{"compound": "TiCrSe2", "space_group": "P-3m1, trigonal", "method": "PET-OMat-S (machine-learned potential)", "G_H [GPa]": 46.17, "Young's modulus E in the Hill approximation [GPa]": 114.0, "elastic constant C11 [GPa]": 114.8, "elastic constant C12 [GPa]": 41.98, "elastic constant C13 [GPa]": 50.70, "elastic constant C33 [GPa]": 131.0}
{"compound": "face-centered cubic Pd", "method": "MEAM (force field)", "G_H [GPa]": 49.75, "Young's modulus E in the Hill approximation [GPa]": 137.6, "energy relative to hcp [meV/atom]": -19.97, "measured": "shear modulus 50 GPa, Young's modulus 121 GPa"}
{"compound": "Nb2S5", "space_group": "I4/mmm, tetragonal", "method": "PET-OMAD-S (machine-learned potential)", "G_H [GPa]": 17.87, "Young's modulus E in the Hill approximation [GPa]": 48.58, "elastic constant C11 [GPa]": 103.2, "elastic constant C12 [GPa]": 73.58, "elastic constant C13 [GPa]": 44.74, "elastic constant C33 [GPa]": 50.73}
{"compound": "Ti5C2N3", "space_group": "C2/m, monoclinic", "method": "PET-OMat-S (machine-learned potential)", "G_H [GPa]": 183.1, "Young's modulus E in the Hill approximation [GPa]": 440.7, "Poisson's ratio ν_H in the Hill approximation": 0.203, "polycrystalline longitudinal elastic wave velocity v_l [km/s]": 9.768, "aggregate shear-wave velocity V_S [km/s]": 5.962, "θ_D from elastic constants [K]": 914.7, "measured": "Ti5C2N3 (alloy, Fm-3m): Young's modulus 459 GPa (298 K, sound velocity), Poisson's ratio 0.212 (298 K, sound velocity); TiC0.40N0.60 (rocksalt (B1), Fm-3m): shear modulus 200 GPa (ceramic, 300 K, surface Brillouin scattering)"}
{"compound": "YZnNi4", "space_group": "Cmmm, orthorhombic", "method": "MACE-MPA-0 (machine-learned potential)", "G_H [GPa]": 62.29, "Young's modulus E in the Hill approximation [GPa]": 161.1, "Poisson's ratio ν_H in the Hill approximation": 0.293, "polycrystalline longitudinal elastic wave velocity v_l [km/s]": 5.284, "aggregate shear-wave velocity V_S [km/s]": 2.860, "θ_D from elastic constants [K]": 393.0}
{"compound": "NbAs", "space_group": "I41md, tetragonal", "method": "MACE-MPA-0 (machine-learned potential)", "G_H [GPa]": 96.13, "Young's modulus E in the Hill approximation [GPa]": 244.1, "elastic constant C11 [GPa]": 323.8, "elastic constant C12 [GPa]": 144.8, "elastic constant C13 [GPa]": 115.6, "elastic constant C33 [GPa]": 225.5}
{"compound": "Hg4Se3Te", "space_group": "P3m1, trigonal", "method": "Stillinger-Weber (force field)", "G_H [GPa]": 16.83, "Young's modulus E in the Hill approximation [GPa]": 45.21, "elastic constant C11 [GPa]": 70.45, "elastic constant C12 [GPa]": 37.67, "elastic constant C13 [GPa]": 34.94, "elastic constant C33 [GPa]": 77.05}
{"compound": "zinc-blende InP", "space_group": "F-43m", "method": "DFT (r2SCAN)", "G_H [GPa]": 34.84, "Young's modulus E in the Hill approximation [GPa]": 89.26, "elastic constant C11 [GPa]": 97.76, "elastic constant C12 [GPa]": 52.89, "elastic constant C44 [GPa]": 46.81, "measured": "shear modulus 33 GPa, Young's modulus 93.8 GPa (zincblende, isotropic polycrystal average), C11 102.2 GPa (zinc-blende, single crystal, 298 K, average of three measurements, ultrasound velocity), C12 57.6 GPa (single crystal, 298 K), C44 45.6 GPa"}
{"compound": "Cd4SSeTe2", "space_group": "P3m1, trigonal", "system": "P3m1 ordering, 30% unlike pairs", "method": "SevenNet-l3i5 (machine-learned potential)", "G_H [GPa]": 12.31, "Young's modulus E in the Hill approximation [GPa]": 33.37, "elastic constant C11 [GPa]": 54.51, "elastic constant C12 [GPa]": 33.02, "elastic constant C13 [GPa]": 26.18, "elastic constant C33 [GPa]": 65.99}
{"compound": "YGaN2", "space_group": "P3m1, trigonal", "method": "DFT (PBE)", "G_H [GPa]": 38.23, "Young's modulus E in the Hill approximation [GPa]": 103.6, "elastic constant C11 [GPa]": 176.2, "elastic constant C12 [GPa]": 83.95, "elastic constant C13 [GPa]": 95.00}
{"compound": "MoP", "space_group": "I41md, tetragonal", "method": "PET-MAD-S 1.6 (machine-learned potential)", "G_H [GPa]": 110.7, "Young's modulus E in the Hill approximation [GPa]": 278.8, "elastic constant C11 [GPa]": 343.9, "elastic constant C12 [GPa]": 133.0, "elastic constant C13 [GPa]": 126.6, "elastic constant C33 [GPa]": 285.8}
{"compound": "Cs2AuInCl6", "space_group": "P4/mmm, tetragonal", "method": "PET-OMAD-S (machine-learned potential)", "G_H [GPa]": 12.39, "Young's modulus E in the Hill approximation [GPa]": 32.56, "elastic constant C11 [GPa]": 67.51, "elastic constant C12 [GPa]": 20.14, "elastic constant C13 [GPa]": 17.18, "elastic constant C33 [GPa]": 33.73}
{"compound": "zinc-blende SiGe", "space_group": "F-43m, cubic", "method": "DFT (PBE)", "G_H [GPa]": 55.89, "Young's modulus E in the Hill approximation [GPa]": 133.9, "elastic constant C11 [GPa]": 130.1, "elastic constant C44 [GPa]": 67.55}
{"compound": "WRuC", "space_group": "R3m, rhombohedral", "method": "PET-MAD-S 1.6 (machine-learned potential)", "G_H [GPa]": 125.0, "Young's modulus E in the Hill approximation [GPa]": 332.3, "elastic constant C11 [GPa]": 447.8, "elastic constant C12 [GPa]": 217.0, "elastic constant C13 [GPa]": 256.6, "elastic constant C33 [GPa]": 604.0}
{"compound": "CuCoNi", "space_group": "I4mm, tetragonal", "method": "PET-OMat-S (machine-learned potential)", "G_H [GPa]": 77.25, "Young's modulus E in the Hill approximation [GPa]": 202.0, "elastic constant C11 [GPa]": 306.9, "elastic constant C12 [GPa]": 79.32, "elastic constant C13 [GPa]": 143.4, "elastic constant C33 [GPa]": 228.9}
{"compound": "Zr4NbN5", "space_group": "R-3m, rhombohedral", "method": "PET-OMAD-S (machine-learned potential)", "G_H [GPa]": 133.4, "Young's modulus E in the Hill approximation [GPa]": 340.4, "elastic constant C11 [GPa]": 415.8, "elastic constant C12 [GPa]": 142.7, "elastic constant C13 [GPa]": 196.0, "elastic constant C33 [GPa]": 372.3}